According to r²SCAN+rVV10, Re4S5Se3 (Pm) has a density of states within about 0.4 eV of the Fermi level of 0.263 states/eV per atom.

At the DFT (PBE) level, orthorhombic Ba<sub>2</sub>SI<sub>2</sub> (Ibam, #72) (+3% strain along [010], no Poisson relaxation) shows a mean distance to the nearest neighbour of 3.251 Å, a shortest distance from Ba to its first shell of neighbours of 3.002 Å and a longest distance from Ba to its first shell of neighbours of 3.002 Å.

According to PET-OMat-S (machine-learned potential), tetragonal CuPdSn (I4/mmm, #139) has a formation energy of -0.27 eV/atom.

At the PBE+D3 level, hexagonal Rb<sub>5</sub>NaSe<sub>3</sub> (P-62m, #189) shows a calculated band gap of 1.12 eV.

According to r2SCAN meta-GGA, LuAg2 (I4/mmm) has a volume of 20.1 Å³/atom.

According to DFT (PBE), Cd₄SSeTe₂ (Pmm2) has a formation energy of -0.36 eV/atom.

At the DFT (PBEsol) level, monoclinic HfZrO<sub>4</sub> (HZO) (P2<sub>1</sub>, #4) shows a shortest distance from Zr to its first shell of neighbours of 2.038 Å and a longest distance from Zr to its first shell of neighbours of 2.248 Å.

According to TPSS, CsCl-type ScRu (12 GPa) has a volume of 15.2 Å³/atom. As measured, ScRu (Pm-3m) at ambient pressure has a volume of 16.43 Å³/atom (diffraction).

According to rev-vdW-DF2, hexagonal BN (boron nitride) (P-6m2, #187) (uniaxial strain ε = +3% along [11-20]) (remark: without LO-TO splitting) has a highest zone-center phonon of 1307 cm-1. In the lab, unstrained BN (hexagonal, P63/mmc) shows a highest zone-centre phonon of 1370 cm⁻¹ (Lorentz oscillator parameters from literature infrared data).

At the r2SCAN meta-GGA level, yttrium zirconate pyrochlore ((001) in-plane biaxial strain of -2.4%, no out-of-plane cell relaxation) shows an energy relative to the unstrained cell of 21.01 meV/atom and a mean in-plane stress, positive in tension of -11.28 GPa.

At the LAK level, monoclinic HfPdTe<sub>4</sub> (P2/m, #10) shows a calculated band gap of 0.00 eV.

According to r2SCAN meta-GGA, tetragonal SrSbP (P4/nmm, #129) ((001) plane strained biaxially by +2.4%) (remark: doubtful: the k-mesh, or the interpolation on it, may be too coarse) has a density of states within about 0.2 eV of the Fermi level of 0.107 states/eV per atom.

According to MACE-MPA-0 (machine-learned potential), Ru2Co3Au3 (P4mm) (remark: without LO-TO splitting) has a highest zone-center phonon of 196 cm-1.

At the DFT (PBE) level, rhombohedral CuTaO<sub>3</sub> (R-3c, #167) shows a bulk modulus of 216 GPa.

At the PET-OMAD-S (machine-learned potential) level, PtTi (P213) shows a volume of 15.6 Å³/atom. Experiment gives PtTi (Pm-3m) a volume of 16.26 Å³/atom (diffraction).

According to MS2, rhombohedral Cu<sub>3</sub>Zn (R-3m, #166) has a density of states within about 0.2 eV of the Fermi level of 0.273 states/eV per atom and a mean Fermi velocity of 10.45 10⁵ m/s.

According to DFT (PBE), tetragonal TaNbN<sub>2</sub> (P4/mmm, #123) has a lowest optical phonon at the zone centre (negative if imaginary) of -301.0 cm⁻¹.

According to optB88-vdW, a two-dimensional (2D) nanosheet of ZrSnS<sub>2</sub>Se<sub>2</sub> (ε<sub>xx</sub> = +2%, other strain components zero, x ∥ shortest lattice vector) (remark: doubtful: the cells may differ in a second way, such as a distortion that only some of them made, so their differences needn't come from the stated change) has a uniaxial stress, positive in tension of 1.039 N/m.

According to PET-MAD-S 1.6 (machine-learned potential), tetragonal RbCuTiN<sub>2</sub> (P-4m2, #115) has a volume of 16.8 Å³/atom.

According to r2SCAN meta-GGA, orthorhombic K<sub>2</sub>PO<sub>3</sub>F (potassium monofluorophosphate) (Pnma, #62) has a lattice constant a of 7.549 Å, a lattice constant b of 5.931 Å, a lattice constant c of 10.06 Å, a density of 2.598 g/cm³, a mean distance to the nearest neighbour of 1.855 Å and a shortest distance from P to its first shell of neighbours of 1.504 Å. Experimentally, it has a = 7.543, b = 5.953, c = 10.16 Å (Structure determination, on the paper's own axes).

According to PET-MAD-S 1.6 (machine-learned potential), cubic LiCdAuSn (F-43m, #216) has a lowest optical phonon at the zone centre (negative if imaginary) of 87.73 cm⁻¹.

At the LAK level, orthorhombic W<sub>2</sub>MoReS<sub>8</sub> (Pmm2, #25) shows a density of states within about 0.4 eV of the Fermi level of 0.228 states/eV per atom.

According to r2SCAN meta-GGA, brownmillerite Sr2In2O5 (Ima2) (+0.8% uniaxial strain along [100]) has a longest distance from Sr to its first shell of neighbours of 2.817 Å and a mean transverse strain of -0.265 %.

According to DFT (PBEsol), GaAl3O6 (R-3) (+3% uniaxial strain along [0001], other dimensions held) has a mean distance to the nearest neighbour of 1.880 Å, a shortest distance from O to its first shell of neighbours of 1.855 Å and a longest distance from O to its first shell of neighbours of 2.035 Å.

According to PET-OMAD-S (machine-learned potential), orthorhombic Sc<sub>2</sub>InN<sub>3</sub> (Immm, #71) ((001) plane strained biaxially by -1.2%) has a volume of 11.4 Å³/atom.

At the HSE06@PBE level, CdZnSnO4 (Imma) (-3% uniaxial strain along [100]) shows a calculated band gap of 2.08 eV.

At the EAM (force field) level, orthorhombic Zr<sub>2</sub>Ag (Cmmm, #65) shows a volume of 21.4 Å³/atom. In experiments on Zr2Ag (I4/mmm), the volume is 21.08 Å³/atom (diffraction).

According to HSE03, α-quartz germanium dioxide has a calculated smallest direct gap of 5.105 eV. In the lab, GeO2 (P3221) shows a band gap of 6.6 eV (hexagonal, quartz type).

According to DFT-LDA, orthorhombic MnFePdNi (Pmm2, #25) (remark: doubtful) has a volume of 11.6 Å³/atom.

At the HSE06 hybrid DFT level, BiLuO3 (P3m1) shows a calculated smallest direct gap of 3.003 eV.

At the r²SCAN+rVV10 level, TlGaSSe (P-6m2) shows a lowest optical phonon at the zone centre (negative if imaginary) of 18.53 cm⁻¹.

According to DFT (PBE), cubic Ti<sub>6</sub>Fe<sub>16</sub>Ir<sub>7</sub> (Fm-3m, #225) has a volume of 13.9 Å³/atom.